Calculated properties

hexagonal Y5Sn3 (space group P63/mcm) was studied in PBE+D3, where its mean atomic volume equals 27.7 Å3/atom. When it is measured, the volume is 28.03 Å³/atom (diffraction).